Computed values

Calculations on CaAlSiN3 (No. 9) with an estimate of Eu²⁺'s light (r²SCAN+U ΔSCF and a learned potential's force constants, scaled to measurement) yield an estimated photon energy of the 5d–4f luminescence of divalent europium of 1.96 eV.